Computed values

compound, symmetry, system, theory, remark, result, experimental value
BiSbTe3, -, "neutral Sb-site vacancy (VSb) in a sheet, 20 atoms per supercell, pure elements as reference", PET-OMat-S (machine-learned potential), -, formation enthalpy 1.4 eV, -
PtNiAl3, -, "(11-20) film, about 8 Å thick", GGA-PBE, -, lattice parameter along the a axis 5.087 Å; lattice parameter b 7.182 Å; mean nearest-neighbour distance 2.470 Å; thickness between the outermost atoms 6.295 Å, -
Al2Cu, -, "(100) film, about 13 Å thick", r2SCAN meta-GGA, -, calculated energy band gap 0.0 eV, -
monoclinic ordered AgMg2GaSe3.5S0.5, Pm, -, mBJ, -, effective mass of electrons 0.25 mₑ, -
trirutile lithium hexafluorotitanate, -, -, HSE03, -, calculated largest gap near E_F 6.362 eV; calculated energy gap between occupied and unoccupied states 6.362 eV, -
orthorhombic SrAg2, Imma, -, PBE+D3(BJ), -, mean density of states in a window of roughly ±0.2 eV centred on E_F 0.357 states/eV per atom, -
monoclinic ordered AlAs0.5Sb0.5, Cm, "neutral Sb-site vacancy (VSb) (site 1 of 2), 32-site supercell", GGA-PBE, -, net spin magnetization integrated over the cell 0.999 μB; maximum spin magnetic moment on a single atom 0.099 μB, -
Ba3N, P-31m, "neutral Ba vacancy, 24-atom cell", GGA-PBEsol, -, mean density of states in a window of roughly ±0.4 eV centred on E_F 0.821 states/eV per atom, -
BaS, P63/mmc, "(11-20) surface, 6.6 Å film", GGA-PBEsol, -, calculated lowest direct bandgap 1.527 eV, "bulk BaS (NaCl type, Fm-3m): smallest direct gap 3.94 eV (single crystal, 2 K, direct gap at X point)"
trigonal ordered Si0.5Ge0.5, P3m1, "neutral Ge-site vacancy (VGe) (site 1 of 6), 36-site supercell", GGA-PBEsol, -, calculated energy gap between occupied and unoccupied states 0.000 eV, -
TiSnS4, -, "slab model of the (110) surface, slab thickness of about 8 Å, surface indexed in the ordered cell", GGA-PBE, -, E_vac − E_VBM 6.1 eV, -
W3S3TeSe2, Cm, -, rev-vdW-DF2, -, ΔE_f -0.7 eV atom⁻¹, -
tetragonal HfTaC2, P4/mmm, "C-site N (NC) (next to 2 Hf and 4 Ta), N doping level: 12.5%", r2SCAN meta-GGA, -, lattice parameter along the a axis 3.223 Å; c-axis lattice parameter 4.502 Å; average of the 6 shortest interatomic distances from the doping site 2.318 Å; change in average atomic volume -0.183 %, -
VFe2Al, Fm-3m, -, PET-OMat-S (machine-learned potential), -, ΔE_f -0.4 eV atom⁻¹, -
(111)-oriented Cu3Au-type VPt3 surface, -, film thickness 9.1 Å, GGA-PBEsol, doubtful: it includes the strain energy of another functional's geometry, E_surf 2.3 J/m^2, -
tetragonal Ba3ZrSn2O9, P4/mmm, "neutral Li interstitial (Li_i), 30 atoms per supercell, pure elements as reference", rSCAN, doubtful: it includes the strain energy of another functional's geometry, formation enthalpy 1.2 eV, -
(11-20)-oriented rhombohedral TiNiSi4 surface, R-3m, film thickness 3.7 Å, GGA-PBE, -, mean density of states in a window of roughly ±0.2 eV centred on E_F 0.510 states/eV per atom, -
monoclinic ordered LiAl0.5In0.5W2O8, C2, -, PET-OMat-S (machine-learned potential), -, G_H 60.92 GPa; Hill Young's modulus E_H 156.6 GPa; highest zone-center phonon frequency of the computed cell 872.9 cm-1; energy relative to the composition-weighted average of LiAlW2O8 and LiInW2O8 in their P2 forms 13.96 meV atom⁻¹, -
ZnBi, Pbca, -, r2SCAN meta-GGA, -, mean density of states in a window of roughly ±0.4 eV centred on E_F 0.078 states/eV per atom, -
MnFe5, C2/m, -, GGA-PBEsol, -, V/N 11 Å³/atom, -
Si2GeSn, R3m, "(11-20) surface, 10.3 Å film, hydrogen-capped", PBE+D3(BJ), -, E_vac − E_VBM 4.5 eV, -
rutile germanium oxide, P42/mnm, -, GGA-PBEsol, -, lattice parameter along the a axis 4.435 Å; c-axis lattice parameter 2.893 Å; density ρ 6.105 g/cm3; mean nearest-neighbour distance 1.890 Å; average distance from Ge to its 6 nearest neighbors 1.900 Å, "a = 4.396 Å (298 K, X-ray powder diffraction), density 6.239 g/cm³ (tetragonal, 298 K)"
(010)-oriented orthorhombic ordered CaSn0.5Ge0.5 surface, Amm2, film thickness 7.1 Å, optB88-vdW, doubtful: it includes the strain energy of another functional's geometry, E_surf 1.1 J/m^2, -
(111)-oriented cubic CuAl3 surface, Pm-3m, film thickness 6.8 Å, GGA-PBE, -, E_surf 0.8 J/m^2, -
orthorhombic WMoCuAl5, Cmmm, "neutral Mo antisite on the W site (MoW), (110) biaxial strain ε = +1.5% (indexed on the ordered crystal's axes), 32 atoms per cell", rev-vdW-DF2, -, mean density of states in a window of roughly ±0.4 eV centred on E_F 0.193 states/eV per atom, -
hexagonal TaHfCo3Ga, P-6m2, -, AM05, -, mean density of states in a window of roughly ±0.4 eV centred on E_F 1.121 states/eV per atom, -
CaAl2Si2-type BaCd2As2, P-3m1, "(10-11) surface, 7.1 Å film", HSE06 hybrid DFT, -, electron affinity 2.6 eV, -
(001)-oriented rutile-type zirconium oxide surface, -, film thickness 8.1 Å, r2SCAN meta-GGA, -, calculated energy band gap 3.5 eV, bulk ZrO2 (phase not stated): band gap 5.8 eV
Cs2PdF6, Fm-3m, "(110) surface, 6.3 Å film", GGA-PBEsol, -, calculated energy band gap 2.3 eV, -
orthorhombic GeMgSSe, Pmm2, "Ge-site Cu (CuGe), site fraction 1/8", DFT-LDA, -, calculated energy gap between occupied and unoccupied states 0.000 eV, -
(010)-oriented monoclinic Ba2LaNbO6 surface, C2/m, film thickness 9.2 Å, GGA-PBE, -, E_surf 1.0 J/m^2, -
(0001)-oriented corundum-type indium sesquioxide surface, R-3c, film thickness 9.7 Å, GGA-PBEsol, -, electron affinity 5.1 eV, In2O3 (Ia-3): electron affinity 4.5 eV